## orthorhombic Zn3MgO4 in Pmm2, #25
BLYP+D3 results
calculated minimum vertical band gap: 1.429 eV
measured: Zn3MgO4 (alloy, P63mc): band gap = 3.83 eV (film, optical absorption)

## trigonal TaBiS2Se2 in P3m1, #156, under an applied pressure of 3 GPa
PBE+D3(BJ) results
density of states within about 0.2 eV of the Fermi energy: 0.681 states/eV per atom